First-principles data

| crystal | symmetry | system | theory | result | experimental value |
|---|---|---|---|---|---|
| CsGaPH | P3m1, #156 | - | PET-MAD-S 1.6 (machine-learned potential) | frequency of the lowest Γ-point optical mode (negative values denote imaginary frequencies) 71.69 cm⁻¹ | - |
| WGe$_5$C$_6$ | C222, #21 | at 12 gigapascals | PET-OMAD-S (machine-learned potential) | frequency of the lowest Γ-point optical mode (negative values denote imaginary frequencies) 132.6 cm⁻¹ | - |
| TaTi$_4$VC$_3$ (tantalum titanium vanadium carbide) | P3m1, #156 | - | PET-OMat-S (machine-learned potential) | frequency of the lowest Γ-point optical mode (negative values denote imaginary frequencies) 34.08 cm⁻¹ | - |
| Ba$_4$RhAsBrCl | P2/m, #10 | +2% axial strain in the [010] direction | PBEsol | frequency of the lowest Γ-point optical mode (negative values denote imaginary frequencies) 32.59 cm⁻¹ | - |
| AgAl6 | C2/m | - | MACE-MPA-0 (machine-learned potential) | frequency of the lowest Γ-point optical mode (negative values denote imaginary frequencies) 66.57 cm⁻¹ | - |
| rhombohedral MoS$_2$ | - | +1% axial strain in the [0001] direction | rev-vdW-DF2 | frequency of the lowest Γ-point optical mode (negative values denote imaginary frequencies) 280.5 cm⁻¹; lattice thermal conductivity (κ$_{xx}$ + κ$_{yy}$ + κ$_{zz}$)/3 at 300 K 61.45 W/(m·K); basal-plane (⊥ c) lattice thermal conductivity at T = 300 K 90.93 W/(m·K); lattice thermal conductivity in the c direction at 300 K 2.495 W/(m·K); isotropic average of the lattice thermal conductivity tensor at 300 K in the absence of isotopic disorder 72.39 W/(m·K) | unstrained MoS2 (P63/mmc): thermal conductivity 52 W/(m K) (298 K, few-layer), thermal conductivity 105 W/(m K) (in the basal plane, 295 K, beam-offset time-domain thermoreflectance), thermal conductivity 4.75 W/(m K) (along c, 295 K, time-domain thermoreflectance) |
| InAl$_3$AsSb$_3$ | P3m1, #156 | fixed InGa$_3$AsSb$_3$ cell | r2SCAN | frequency of the lowest Γ-point optical mode (negative values denote imaginary frequencies) 34.01 cm⁻¹ | - |
| CaSr$_3$S$_4$ (calcium strontium sulfide) | P4/mmm, #123 | biaxially strained by +3% in the (100) plane, cell otherwise fixed | r2SCAN | frequency of the lowest Γ-point optical mode (negative values denote imaginary frequencies) 63.49 cm⁻¹; orientationally averaged electronic relative permittivity ε$_r$,∞ 4.252; direction-averaged n(0) 2.062 | - |
| Ag$_6$Al intermetallic | C2/m, #12 | - | r2SCAN | frequency of the lowest Γ-point optical mode (negative values denote imaginary frequencies) 61.50 cm⁻¹ | - |
| CsNbCl$_6$ (cesium niobium chloride) | R$\bar{3}$, #148 | at 4 gigapascals | r2SCAN | frequency of the lowest Γ-point optical mode (negative values denote imaginary frequencies) 71.78 cm⁻¹ | - |
| Sc$_2$InSb (scandium indium antimonide) | R$\bar{3}$m, #166 | - | HSE06 | frequency of the lowest Γ-point optical mode (negative values denote imaginary frequencies) 92.96 cm⁻¹ | - |
| NbRuIrCo | Pmmm | -0.8% biaxial strain in the (001) plane | HSE06 | frequency of the lowest Γ-point optical mode (negative values denote imaginary frequencies) 156.8 cm⁻¹ | - |
| tetradymite (Bi$_2$Te$_2$S) | R$\bar{3}$m, #166 | under +2.25% shear between [1$\bar{1}$00] and [0001] | rVV10 | frequency of the lowest Γ-point optical mode (negative values denote imaginary frequencies) 34.11 cm⁻¹ | - |
| Ga$_2$Al$_4$PNAs$_4$ | Cm, #8 | under +3% shear between [001] and [010] | HSE06 | frequency of the lowest Γ-point optical mode (negative values denote imaginary frequencies) 81.60 cm⁻¹ | - |
| NiSnO$_3$ (nickel tin oxide) | R$\bar{3}$, #148 | - | PET-OMat-S (machine-learned potential) | frequency of the lowest Γ-point optical mode (negative values denote imaginary frequencies) 138.0 cm⁻¹ | - |
| Mo$_3$Co intermetallic | Pm$\bar{3}$n, #223 | - | PBEsol | frequency of the lowest Γ-point optical mode (negative values denote imaginary frequencies) 109.8 cm⁻¹ | - |
| NaGaIn$_2$Br$_6$ (sodium gallium indium bromide) | R$\bar{3}$, #148 | - | PET-MAD-S 1.6 (machine-learned potential) | frequency of the lowest Γ-point optical mode (negative values denote imaginary frequencies) 33.06 cm⁻¹ | - |
| YZn intermetallic | Cmcm, #63 | fixed YAl cell | PET-OMat-S (machine-learned potential) | frequency of the lowest Γ-point optical mode (negative values denote imaginary frequencies) 87.48 cm⁻¹ | - |
| Bi2TiO5 | Cmc21 | - | PBEsol | frequency of the lowest Γ-point optical mode (negative values denote imaginary frequencies) 59.28 cm⁻¹ | - |
| B4 MgSe | - | biaxially strained by +2% in the (0001) plane, cell otherwise fixed | PBEsol | frequency of the lowest Γ-point optical mode (negative values denote imaginary frequencies) 58.62 cm⁻¹; orientationally averaged electronic relative permittivity ε$_r$,∞ 4.764; direction-averaged n(0) 2.183; n$_e$ − n$_o$ 0.031 | unstrained MgSe (rock salt, Fm-3m): refractive index 2.44 (at 589 nm); unstrained MgSe (rock-salt, Fm-3m): electronic permittivity 5.95 |
| Fe$_2$BC | Amm2, #38 | - | HSE06 | frequency of the lowest Γ-point optical mode (negative values denote imaginary frequencies) 107.1 cm⁻¹ | - |
| CaFe2O4-type SrIn$_2$O$_4$ | - | biaxially strained by -3% in the (010) plane, cell otherwise fixed | PBEsol | frequency of the lowest Γ-point optical mode (negative values denote imaginary frequencies) 76.30 cm⁻¹; orientationally averaged electronic relative permittivity ε$_r$,∞ 4.589; direction-averaged n(0) 2.142 | - |
| RaCd$_2$P$_2$ (radium cadmium phosphide) | P$\bar{3}$m1, #164 | - | PET-MAD-S 1.6 (machine-learned potential) | frequency of the lowest Γ-point optical mode (negative values denote imaginary frequencies) 53.42 cm⁻¹ | - |
| Sn$_2$GeSi | P$\bar{4}$m2, #115 | - | PET-OMAD-S (machine-learned potential) | frequency of the lowest Γ-point optical mode (negative values denote imaginary frequencies) 54.03 cm⁻¹ | - |